Simulation summary

## MnAl2Te4 (Fmm2), Ag substituting for Mn, 1 in 4
DFT-PBEsol results
a-axis length: 8.200 angstrom
unit-cell parameter b: 8.322 angstrom
unit-cell parameter c: 12.39 angstrom
mean dopant–neighbour distance over the 4 closest atoms: 2.738 angstrom
volume change per atom: -0.359 %

## Zn5Ta4 (No. 139)
DFT-PBE results
a-axis length: 9.212 angstrom
unit-cell parameter c: 3.479 angstrom

## MnAuZn2 (P4/mmm)
DFT-PBEsol results
a-axis length: 2.784 angstrom
unit-cell parameter c: 7.293 angstrom
density: 11.24 g cm⁻³
mean nearest-neighbour distance: 2.638 angstrom
shortest interatomic distance: 2.591 angstrom

## Pd4S (No. 114)
DFT (LDA) results
a-axis length: 5.069 angstrom
unit-cell parameter c: 5.495 angstrom
density: 10.77 g cm⁻³
mean nearest-neighbour distance: 2.328 angstrom
shortest interatomic distance: 2.328 angstrom
experiment: a = 5.115, c = 5.59 Å (tetragonal, Pd4Se type), density = 10.27 g/cm³ (single crystal, 298 K)

## HAl5O8 (P63mc), Si substituting for Al (site 1 of 3), 1 in 10
DFT (r2SCAN) results
a-axis length: 5.601 angstrom
unit-cell parameter c: 8.909 angstrom
mean dopant–neighbour distance over the 6 closest atoms: 2.023 angstrom
volume change per atom: 2.614 %

## Al2AsPO8 (No. 82)
DFT-PBEsol results
a-axis length: 7.184 angstrom
unit-cell parameter c: 14.98 angstrom

## GeSb2Se4 (No. 160), aluminum-for-germanium substitution (Al_Ge), 1 in every 4 substituted
rev-vdW-DF2 results
a-axis length: 4.019 angstrom
unit-cell parameter c: 38.72 angstrom
mean dopant–neighbour distance over the 3 closest atoms: 2.506 angstrom
volume change per atom: -0.695 %

## FeS (No. 129), antimony-for-sulfur substitution (Sb_S), x_Sb = 6.25%
rev-vdW-DF2 results
a-axis length: 3.576 angstrom
unit-cell parameter c: 5.116 angstrom
mean dopant–neighbour distance over the 4 closest atoms: 2.509 angstrom
volume change per atom: 3.113 %

## Al2W3Ti3C4 (No. 164), niobium-for-titanium substitution (Nb_Ti) (3-fold site), 1 in every 12 substituted
DFT-PBE results
a-axis length: 3.026 angstrom
unit-cell parameter c: 18.80 angstrom
mean dopant–neighbour distance over the 3 closest atoms: 2.142 angstrom
volume change per atom: 0.263 %

## VHfO4, thin (110)-oriented layer, approximately 7 Å in thickness, {100}-oriented with respect to the parent tetragonal axes
DFT-PBE results
a-axis length: 6.131 angstrom
unit-cell parameter b: 9.451 angstrom
mean nearest-neighbour distance: 1.884 angstrom
vertical height h between the lowest and highest atoms: 6.677 angstrom

## Al2Ti (No. 65)
DFT-PBEsol results
a-axis length: 3.901 angstrom
unit-cell parameter b: 12.05 angstrom
unit-cell parameter c: 3.972 angstrom
density: 3.622 g cm⁻³
mean nearest-neighbour distance: 2.711 angstrom
shortest interatomic distance: 2.696 angstrom
experiment: a = 3.959, b = 12.094 Å (diffraction, on the paper's own axes); Al2Ti (I41/amd): density = 3.512 g/cm³ (X-ray density)

## Ti3LiS6 (No. 164), zirconium-for-titanium substitution (Zr_Ti) (site 1 of 2), 1 in every 12 substituted
PBE+D3(BJ) results
a-axis length: 3.387 angstrom
unit-cell parameter c: 17.19 angstrom
mean dopant–neighbour distance over the 6 closest atoms: 2.521 angstrom
volume change per atom: 1.472 %